Computed values

crystal & symmetry & functional & remark & bulk modulus [GPa] & experiment \\
\hline
tetragonal AlCa$_{2}$Ba & #123 & MACE-MPA-0 (machine-learned potential) & - & 19 & - \\
tetragonal Al$_{4}$GaN$_{5}$ & #87 & SevenNet-l3i5 (machine-learned potential) & - & 256 & - \\
In4NP2As & R3m & GFN1-xTB (tight binding) & - & 61 & - \\
Zr3Ga & Pm-3n & MACE-MPA-0 (machine-learned potential) & - & 100 & - \\
hexagonal ZnCuAs & #186 & HSE06 hybrid DFT & - & 75 & - \\
tetragonal Sr$_{2}$SiO$_{4}$ & #139 & PBEsol+D3 & - & 152 & - \\
tetragonal AlZnIr$_{2}$ & #123 & GGA-PBEsol & - & 243 & - \\
scheelite-type MoSrO$_{4}$ & - & GGA-PBEsol & - & 72 & bulk modulus = 71 GPa (scheelite, powder, 300 K, high-pressure x-ray diffraction) \\
tetragonal Cd$_{2}$Ru & #123 & GGA-PBEsol & - & 104 & - \\
orthorhombic NiIrW$_{2}$ & #25 & GGA-PBEsol & - & 324 & - \\
rhombohedral BaAg$_{2}$GeCl$_{6}$ & #146 & GGA-PBEsol & - & 29 & - \\
tetragonal TaYGe & #129 & r2SCAN meta-GGA & - & 114 & - \\
trigonal Ca$_{2}$TeCl$_{2}$ & #164 & DFT-LDA & - & 50 & - \\
Mn2Fe2PdNi & P2/m & GGA-PBEsol & doubtful & 161 & - \\
cubic AlCu$_{2}$Ti & #216 & SevenNet-0 (machine-learned potential) & - & 138 & - \\
Tl2PdCl3Br & Amm2 & GGA-PBEsol & - & 17 & - \\